First-principles data

According to PBE, Pb2GeSiO8 in Pm (remark: doubtful: it includes the strain energy of another functional's geometry) has a formation energy of -1.29 eV per atom.
At the MACE-MPA-0 (machine-learned potential) level, ordered SnS1.5Se0.5 in Cm (ordering with Cm symmetry, 33% of pairs unlike) (remark: doubtful: it includes the strain energy of another functional's geometry) shows a formation energy of -0.36 eV per atom.
At the PBE+SOC level, Ag3Zn3Sn2 in Pmm2 (remark: doubtful: it includes the strain energy of another functional's geometry) shows a formation energy of 0.06 eV per atom.
According to PBEsol, ordered Hf0.5Ti0.5O2 in P2_1 has a formation energy of -3.37 eV per atom. Experimentally, HfTiO4 (orthorhombic alpha-PbO2 type, disordered, Pbcn) has a formation enthalpy of -2034 kJ/mol (powder, 298 K, oxide-melt solution calorimetry with tabulated oxide enthalpies).
According to r²SCAN, Fe2BiLaO6 in R3 (moments aligned ferromagnetically) has a formation energy of -2.06 eV per atom.
At the LDA level, RhIrAl2 in P4/mmm shows a formation energy of -1.04 eV per atom.
According to PBEsol, ordered Sn0.25Si1.25Ge0.5C in Pmm2 (remark: doubtful: it includes the strain energy of another functional's geometry) has a formation energy of 0.30 eV per atom.
At the r²SCAN level, Ag2SiO3 in Cmcm shows a formation energy of -1.57 eV per atom.
At the PBE+U level, Ni6Ti2LiO13 in R-3 shows a formation energy of -1.70 eV per atom.
According to SevenNet-l3i5 (machine-learned potential), NbW in Pm-3m has a formation energy of -0.10 eV per atom.
According to MACE-MPA-0 (machine-learned potential), WNbS3Te in P3m1 (remark: doubtful: it includes the strain energy of another functional's geometry) has a formation energy of -0.72 eV per atom.
At the PBEsol level, B3AlN2Sb2 in P3m1 shows a formation energy of 0.27 eV per atom.
At the r2SCAN+D3(BJ) level, ordered TiS0.25Se1.75 in P3m1 shows a formation energy of -1.20 eV per atom.
According to PET-MAD-S 1.6 (machine-learned potential), VMoN2 in P-6m2 has a formation energy of -0.79 eV per atom.
According to r²SCAN, NiCoRuTa in F-43m (remark: doubtful: it includes the strain energy of another functional's geometry) has a formation energy of -0.04 eV per atom.
At the PBEsol level, SiC2O6 in C222 shows a formation energy of -1.46 eV per atom.